CsCl-type YCd: calculated and measured properties

Volume
- calculated, r²SCAN+D3(BJ): 25.6 Å³/atom
- calculated, SevenNet-l3i5 (machine-learned potential): 26.55 Å³/atom
- calculated, rSCAN: 26.04 Å³/atom
- calculated, GGA-PBE: 26.41 Å³/atom
- calculated, BLYP: 27.49 Å³/atom
- calculated, r²SCAN: 26.1 Å³/atom
- calculated, PET-MAD-S 1.6 (machine-learned potential): 26.11 Å³/atom
- calculated, vdW-DF2: 27.49 Å³/atom
- calculated, GGA-PBEsol: 25.09 Å³/atom
- calculated, HSE: 26.37 Å³/atom
- calculated, optB88-vdW: 26.3 Å³/atom
- expt.: 25.72 Å³/atom (diffraction)

Lattice constant a
- calculated, r²SCAN: 3.736 Å
- expt.: 3.719 Å (diffraction)